DFT results

crystal	symmetry	case	method	calculated band-gap energy [eV]	experimental value
monoclinic AlCl3	C2/m, #12	-	GW (G0W0 from PBE)	7.88	-
monoclinic SnPtS2Se2	Pm, #6	-	DFT-HSE06	0.78	-
trigonal Al5InN6 (10-10)	P31m, #157	9.6-Å-thick slab	HSE06@PBE	3.58	-
tetragonal Pt4SiGe3	I4mm, #107	-	DFT-PBE	0.00	-
trigonal MoSSe	P-3m1, #164	-	PBE0@PBE	1.68	MoSSe (P3m1): band gap = 1.96 eV (film, 1 layer, 13 K, scanning tunnelling spectroscopy)
orthorhombic CuAgZn4In2Se8	Amm2, #38	-	DFT-r2SCAN	0.75	-
monoclinic Ga3Al3AsP5	Cm, #8	-	PBE0@PBE	2.84	-
monoclinic Si4C3Ge (010)	Cm, #8	4.8-Å-thick slab	DFT-PBE	0.00	-